r2SCAN run on VWNi6 (P4/mmm) finished: bulk modulus K = 248 GPa
r2SCAN+rVV10 run on Ag17Ba2 (R-3m, rhombohedral) finished: bulk modulus K = 79 GPa
r2SCAN run on δ-Ga3Ni5 finished: bulk modulus K = 188 GPa
r2SCAN run on CrP (Pnma, orthorhombic) finished: bulk modulus K = 86 GPa
PBE run on Ni2NdAs2 (P4/nmm, tetragonal) finished: bulk modulus K = 119 GPa
r2SCAN+rVV10 run on ThPO4Cl (P21/c, monoclinic) finished: bulk modulus K = 81 GPa
r2SCAN run on W3B8 (Fmmm, orthorhombic) finished: bulk modulus K = 312 GPa
r2SCAN run on naldrettite (Pd2Sb) finished: bulk modulus K = 138 GPa
PBE run on MoVHf (Imma, orthorhombic) finished: bulk modulus K = 175 GPa
r2SCAN run on Ti2ScLiO6 (Pmc21, orthorhombic) finished: bulk modulus K = 178 GPa
PBE run on B2 IrLu (Pm-3m, cubic) finished: bulk modulus K = 146 GPa
r2SCAN run on cadmium dolomite (MgCdC2O6) finished: bulk modulus K = 112 GPa
PBE run on L12 TaCo3 (Pm-3m) finished: bulk modulus K = 248 GPa
r2SCAN run on BaB2O3F2 (Pnc2) finished: bulk modulus K = 100 GPa
PBE run on B19 IrMo (Pmma, orthorhombic) finished: bulk modulus K = 311 GPa
r2SCAN run on La5Sb2As2Te (P63/mmc, hexagonal) finished: bulk modulus K = 61 GPa
r2SCAN+rVV10 run on BiBaRb (P63/mmc, hexagonal) finished: bulk modulus K = 23 GPa
r2SCAN+rVV10 run on TlYS2 (R-3m) finished: bulk modulus K = 53 GPa
r2SCAN+rVV10 run on B12Bi (R-3m, rhombohedral), spin-unpolarized finished: bulk modulus K = 69 GPa
r2SCAN+U run on MnO2 (P-3, trigonal) finished: bulk modulus K = 143 GPa [experiment: MnO2 (pyrolusite, P42/mnm): bulk modulus 260 GPa (isothermal)]
PBE run on ReDyB3 (P21/m, monoclinic) finished: bulk modulus K = 219 GPa
r2SCAN run on Rh2Ga2Ba2F3 (P4/nmm, tetragonal) finished: bulk modulus K = 74 GPa
r2SCAN run on Zn3Ta (Pm-3m, cubic), spin-unpolarized finished: bulk modulus K = 146 GPa
PBE run on ScLiSi (P-62m, hexagonal) finished: bulk modulus K = 69 GPa
r2SCAN run on NiLaC2 (I41md, tetragonal) finished: bulk modulus K = 134 GPa
r2SCAN run on zircon-type YPO4 finished: bulk modulus K = 149 GPa [experiment: bulk modulus 149 GPa (zircon, 300 K, synchrotron powder XRD)]
r2SCAN run on Li5Nd4LuSe2S8 (R-3m) finished: bulk modulus K = 46 GPa
PBE run on Ir3OsY2B4 (C2, monoclinic) finished: bulk modulus K = 195 GPa
r2SCAN+U run on CrCsBr3 (C2/c, monoclinic) finished: bulk modulus K = 14 GPa
r2SCAN run on alpha-ZrSi (Pnma) finished: bulk modulus K = 149 GPa
r2SCAN run on Ni2MgSi2 (I4/mmm, tetragonal) finished: bulk modulus K = 132 GPa
r2SCAN run on Fe3PtN (Pm-3m) finished: bulk modulus K = 218 GPa